At the r2SCAN+SOC level, PdCuSb2 [P-3m1] shows a volume of 20 Å³ per atom. According to PBEsol, L12 Ni3Sn [Pm-3m] has a volume of 12 Å³ per atom. As measured, it has a volume of 13.03 Å³/atom (diffraction). At the PET-MAD-S 1.6 (machine-learned potential) level, Al4As2NSb [I-4] shows a volume of 20 Å³ per atom. According to optPBE-vdW, LiO3Ru [P21/m] has a volume of 12 Å³ per atom.